Q: What does PBEsol give for Pt₇Pd (Fm3̄m)?
A: The Poisson's ratio (Hill average) is 0.383, the longitudinal speed of sound in a polycrystal is 4.284 km/s, the transverse speed of sound in a polycrystal is 1.867 km/s and the elastic Debye temperature is 254.8 K.

Q: What does r2SCAN+D4 give for IGZO (R3m) (under biaxial strain of +3% in the (112̄0) plane)?
A: The hole mass (harmonic mean over directions) is 1.170 m_e.

Q: What does rev-vdW-DF2 give for PdHF6 (C2/m)?
A: The energy of formation is -1.19 eV/atom.

Task: estimate the PBEsol result for BeHg4Te5 (I-4) (+2.4% biaxial strain in the (001) plane).
Answer: energy relative to the unstrained cell 4.906 meV/atom and mean in-plane stress, positive in tension 1.046 GPa

Q: What does HSE06+D3 give for C4H12F4O2Se2Sn2 (P-1)?
A: The theoretical smallest direct gap is 5.109 eV.

Q: What does SG4 give for monoclinic trinickel tetraselenide?
A: The density of states within about 0.2 eV of the Fermi level is 0.581 states/eV per atom.

Q: What does PBEsol give for SnGe (C2/m) (under biaxial strain of -0.8% in the (001) plane)?
A: The density of states within about 0.2 eV of the Fermi level is 0.035 states/eV per atom, the energy relative to the unstrained cell is 1.201 meV/atom and the mean in-plane stress, positive in tension is -0.791 GPa.

Task: estimate the r2SCAN result for Eu₃SnZnTe₅ (R3m) (P = 1 GPa).
Answer: net moment 2.10 μB/atom

Q: What does OFR2 give for chromium diarsenide (Cmc2₁)?
A: The energy relative to the C2/m structure is 30.98 meV/atom.

Task: estimate the PBEsol result for YSiO (R3̄m).
Answer: elastic constant C13 58.69 GPa, elastic constant C33 194.1 GPa, elastic constant C44 74.54 GPa, median energy of the optical transitions 3.562 eV, Poisson's ratio (Hill average) 0.246 and longitudinal speed of sound in a polycrystal 6.862 km/s

Q: What does PBEsol give for calcium acetylide (I4/mmm)?
A: The energy of formation is 0.07 eV/atom.
Experiment gives it a formation enthalpy of -59.8 kJ/mol (C11, 298 K).

Q: What does WC give for Co₂NiCu (P4mm) (remark: doubtful: it includes the strain energy of another functional's geometry)?
A: The energy of formation is 0.06 eV/atom.

Task: estimate the LDA result for ZrTiS₄ (P2/m) (under biaxial strain of +3% in the (100) plane).
Answer: theoretical band gap 0.00 eV

Task: estimate the v2-sregTM result for Co2PtSiGe (Amm2) (at 6 GPa).
Answer: net moment 0.00 μB/atom

Task: estimate the r2SCAN+D3(BJ) result for C4H5N3O2 (P1) (at 4 GPa).
Answer: lattice constant a 3.476 Å, lattice constant b 5.398 Å, density 1.904 g/cm³, mean distance to the nearest neighbour 1.168 Å, longest distance from N to its first shell of neighbours 1.449 Å and change in volume -14.71 %
Measurements on C4H5N3O2 (P1) find a = 3.898, b = 5.723, c = 6.267 Å (single crystal, 104.8 K, single-crystal X-ray diffraction, on the paper's own axes).

Q: What does GW (G0W0@r2SCAN) give for Gd2S3-type Sc2O3 (Pnma)?
A: The theoretical smallest direct gap is 4.290 eV.
In experiments on Sc2O3 (bixbyite, Ia-3), the band gap is 6.3 eV.

Task: estimate the PET-MAD-S 1.6 (machine-learned potential) result for ZrRh₆Au₂ (Immm).
Answer: bulk modulus 203 GPa

Task: estimate the HISS result for SnGe₃Pb₆ (R3m).
Answer: theoretical band gap 0.00 eV

Q: What does HSEsol give for CsCl-type TiRu (-1.5% [111] uniaxial strain)?
A: The theoretical band gap is 0.00 eV.
In experiments on unstrained TiRu (B2, Pm-3m), the band gap is 0 eV (a metal, no gap).

Task: estimate the PBEsol result for Os₄Si₃Ge₃ (C222) (remark: doubtful).
Answer: mean electron mass 1.64 m_e

Task: estimate the LDA result for MgTl₂CdF₆ (P4/mmm) (P = 3 GPa).
Answer: mean electron mass 0.47 m_e

Q: What does r2SCAN give for BaYCu₂Sn₂ (P3̄m1)?
A: The theoretical band gap is 0.00 eV.

Q: What does RPA@r2SCAN give for PtZn7 (Fm-3m)?
A: The energy of formation is -0.18 eV/atom.

Task: estimate the HSE06 result for PbHfS₃ (Pm3̄m).
Answer: theoretical smallest direct gap 1.679 eV